formula  space group  system  method  remark  result  experiment
Ti2InGe  P4/mmm  -  r²SCAN  -  density of states within about 0.2 eV of the Fermi level 0.463 states/eV per atom; mean Fermi velocity 4.077 10⁵ m/s  -
ZrIr2Pt  P4/mmm, #123  -  GGA-PBEsol  -  elastic Debye temperature 403.7 K  -
Ta5Ag  C2/m, #12  -  PET-OMAD-S (machine-learned potential)  -  lowest optical phonon at the zone centre (negative if imaginary) 78.84 cm⁻¹  -
NbW3S3Se5  P3m1, #156  at 2 GPa  DFT-LDA  -  theoretical band gap 0.00 eV  -
TiTa2Al2  P4/mbm, #127  lattice parameters set to TiMo2Al2 values  r2SCAN+SOC  -  density of states within about 0.2 eV of the Fermi level 0.578 states/eV per atom  -
NiCo5Ge3  P63/mcm, #193  -  GGA-PBEsol  -  density of states within about 0.4 eV of the Fermi level 1.094 states/eV per atom; spin polarisation near the Fermi level -16.97 %; largest spin moment on one atom 0.502 μB  -
VSn4Se10  P-3m1, #164  -  r2SCAN+D3(BJ)  -  volume 25.1 Å³/atom  -
WMoRu5Ag  Amm2, #38  +1.6% (001) biaxial strain  GGA-PBEsol  -  volume 14.4 Å³/atom  -
AuPbSb  F-43m, #216  -  optB88-vdW  -  bulk modulus 61 GPa  -
Sc2PdCu  P4/mmm, #123  -  rSCAN  -  theoretical band gap 0.00 eV  -
WSeTe  -  two-dimensional (2D) nanosheet  rev-vdW-DF2  -  electron affinity 4.66 eV  -
monoclinic Ga2S3  -  applied [001]–[010] shear of +3.38%  r²SCAN  doubtful  hole mass (harmonic mean over directions) 0.878 m_e  -
Ti3Mo4  I4/mmm, #139  -  GGA-PBEsol  -  density of states within about 0.2 eV of the Fermi level 1.068 states/eV per atom  -
Rb3K2HgSb2  R-3m  -  HSE  -  theoretical band gap 0.00 eV  -
Mg4P2BrCl  I-4, #82  -  MACE-MPA-0 (machine-learned potential)  -  energy of formation -0.94 eV/atom  -
Sn5SSe3Te  I4mm, #107  -  MACE-MPA-0 (machine-learned potential)  without LO-TO splitting  top optical phonon 200 cm-1  -
Sr2Li2STeF2  P4mm, #99  -  HSE06+BSE  -  median energy of the optical transitions 6.015 eV  -
GeSb4Se7  P-3m1  +0.5% uniaxial strain along [1-100]  HSE  -  theoretical smallest direct gap 0.363 eV  -
MgGeO3 ilmenite  -  -1% uniaxial deformation along [1-100]  optPBE-vdW  -  volume 10.0 Å³/atom  unstrained MgGeO3 (R-3): volume 9.67 Å³/atom (diffraction)
PbHg4S3Te2  I4/mmm  -  WC  -  density of states within about 0.2 eV of the Fermi level 0.351 states/eV per atom  -
VMoSiC3  P3m1, #156  -  mBEEF  -  net moment 0.09 μB/atom  -
AlHf2NbO8  I-4m2, #119  -  HLE17  -  hole mass (harmonic mean over directions) 2.511 m_e; median energy of the optical transitions 8.198 eV  -
GdCuSTe  R-3m, #166  +1% uniaxial deformation along [0001]  r²SCAN  doubtful  mean electron mass 0.47 m_e  -
CaPdSi3  Cmmm, #65  -  GGA-PBEsol  -  lowest optical phonon at the zone centre (negative if imaginary) -125.4 cm⁻¹  -
C10H4Cl5NO2S  P-1, #2  -2% uniaxial deformation along [001]  rVV10  -  lowest optical phonon at the zone centre (negative if imaginary) 35.62 cm⁻¹  -
C6HI2N3O6  C2, #5  -  HSE06+D3  -  theoretical smallest direct gap 3.107 eV  -
Co3PdNi2  P2/m, #10  -  PET-OMat-S (machine-learned potential)  -  energy of formation 0.06 eV/atom  -
CuBiS  P1  -  PBEsol+SOC  doubtful: it includes the strain energy of another functional's geometry  energy of formation -0.12 eV/atom  -
Nb4Ta3Mo2  P-3m1, #164  at 8 GPa  WC+SOC  doubtful  density of states within about 0.2 eV of the Fermi level 0.993 states/eV per atom  -
L12 YPd3  Pm-3m, #221  -  SCAN  -  density of states within about 0.2 eV of the Fermi level 0.483 states/eV per atom; mean Fermi velocity 4.635 10⁵ m/s  -
BaMgAl3  I-4m2, #119  -  r²SCAN  -  bulk modulus 48 GPa  -
InSc3STe5  Cm, #8  -  HSE  -  theoretical smallest direct gap 1.266 eV; hole mass (harmonic mean over directions) 0.425 m_e  -